{"compound": "CsIBr6", "space_group": "R-3, No. 148", "method": "r²SCAN", "strong-absorption onset (α = 10 μm⁻¹) [eV]": 2.050, "reflectivity R(λ = 589 nm) [%]": 36.87, "n(589 nm)": 3.957, "k (589 nm)": 0.709}
{"compound": "AlAsSSe3", "space_group": "P1, No. 1", "method": "PBEsol", "directional harmonic mean hole mass ⟨1/m_h*⟩⁻¹ [mₑ]": 0.764}
{"compound": "NbGe2", "space_group": "I4/mmm", "measured": "NbGe2 (P6222): band gap = 0 eV (a metal, no gap)", "method": "HISS", "theoretical E_g [eV]": 0.0}
{"compound": "Sn2Cd3STe4", "space_group": "C2/m, No. 12", "method": "vdW-DF-C09", "DOS near E_F (about ±0.2 eV) [states/eV per atom]": 0.159}
{"compound": "RbTaO3 (rubidium tantalate)", "space_group": "Pm-3m, No. 221", "method": "r2SCAN+SOC", "m_e* [mₑ]": 0.41}
{"compound": "La4RhZn3", "space_group": "Pmm2, No. 25", "method": "PET-MAD-S 1.6 (machine-learned potential)", "remark": "doubtful: it relaxed to a cell whose proportions differ from the given one's by over 8%", "cell volume per atom [Å³/atom]": 26}
{"compound": "Ti3Si2O", "space_group": "C2/m", "method": "r²SCAN", "⟨d_NN⟩ (Si site, 6-fold coordination) [Å]": 2.524}
{"compound": "CoNi3Pd2", "space_group": "P3m1", "system": "on the lattice of CoNi3Cu2", "method": "r²SCAN", "DOS near E_F (about ±0.2 eV) [states/eV per atom]": 1.000, "spin polarization near the Fermi level [%]": -67.01, "maximum atom-resolved spin moment [μ_B]": 1.864}
{"compound": "CO2-III", "space_group": "Cmce", "method": "r2SCAN+D4", "total energy with respect to the Pnma structure [meV/atom]": -3.93}
{"compound": "LiNbO3-type zinc metagermanate", "space_group": "R3c, No. 161", "method": "r²SCAN", "lattice parameter along the a axis [Å]": 5.026, "length of lattice vector c [Å]": 13.07, "mass density [g/cc]": 6.483, "average nearest-neighbor distance ⟨d_NN⟩ [Å]": 1.897}
{"compound": "Ta6MoW4Cu", "space_group": "Imm2, No. 44", "method": "BEEF-vdW", "cell volume per atom [Å³/atom]": 17}
{"compound": "ScGaO3", "space_group": "R-3", "system": "on the lattice of ScAlO3", "method": "PBEsol", "remark": "without LO-TO splitting", "highest phonon wavenumber at q = 0 (without LO–TO splitting) [cm-1]": 770}
{"compound": "FeCo5Pd", "space_group": "R3m, No. 160", "method": "EAM (force field)", "remark": "without LO-TO splitting", "highest phonon wavenumber at q = 0 (without LO–TO splitting) [cm-1]": 302}
{"compound": "CsRbPdSi2", "space_group": "P3m1, No. 156", "method": "SevenNet-0 (machine-learned potential)", "formation energy per atom [eV atom⁻¹]": 0.1}
{"compound": "C3H9ClSi", "space_group": "P21/m, No. 11", "system": "(100) biaxial strain, ε = +2%", "method": "HSE06+D3", "theoretical E_g [eV]": 7.2}
{"compound": "La2Pd4Al3Si", "space_group": "P-4m2, No. 115", "method": "PBEsol", "cell volume per atom [Å³/atom]": 19}
{"compound": "Fe2Co3", "space_group": "R-3m", "method": "PBEsol", "DOS near E_F (about ±0.2 eV) [states/eV per atom]": 0.870, "spin polarization near the Fermi level [%]": -62.78, "maximum atom-resolved spin moment [μ_B]": 2.630}
{"compound": "RuCo5Cu2", "space_group": "P-6m2, No. 187", "method": "PBEsol", "theoretical E_g [eV]": 0.0}
{"compound": "MgCa", "space_group": "Pm-3m", "method": "LDA", "theoretical E_g [eV]": 0.0}
{"compound": "MnAl2GeO6", "space_group": "R3, No. 146", "method": "HISS", "maximum atom-resolved spin moment [μ_B]": 4.332}
{"compound": "NiGeO3", "space_group": "R32", "system": "R32 order with 75% unlike pairs", "method": "HSE06", "mass density [g/cc]": 6.272, "average nearest-neighbor distance ⟨d_NN⟩ [Å]": 1.918}
{"compound": "CrN (chromium(III) nitride)", "space_group": "I4/mmm, No. 139", "system": "ε_[100] = -1%, uniaxial", "measured": "unstrained CrN (orthorhombic antiferromagnetic, Pnma): ordered moment = 2.36 μB (for Cr, neutron diffraction)", "method": "r²SCAN", "DOS near E_F (about ±0.4 eV) [states/eV per atom]": 0.102, "maximum atom-resolved spin moment [μ_B]": 2.521, "E_strain [meV/atom]": 1.642, "σ_uniaxial (tensile > 0) [GPa]": -5.172}
{"compound": "VRuCo2", "space_group": "P4/mmm", "method": "vdW-DF-cx", "DOS near E_F (about ±0.2 eV) [states/eV per atom]": 0.979, "Fermi velocity averaged over the Fermi surface [10⁵ m/s]": 3.343}
{"compound": "TaAg3", "space_group": "P-6m2", "method": "HSE06", "theoretical E_g [eV]": 0.0}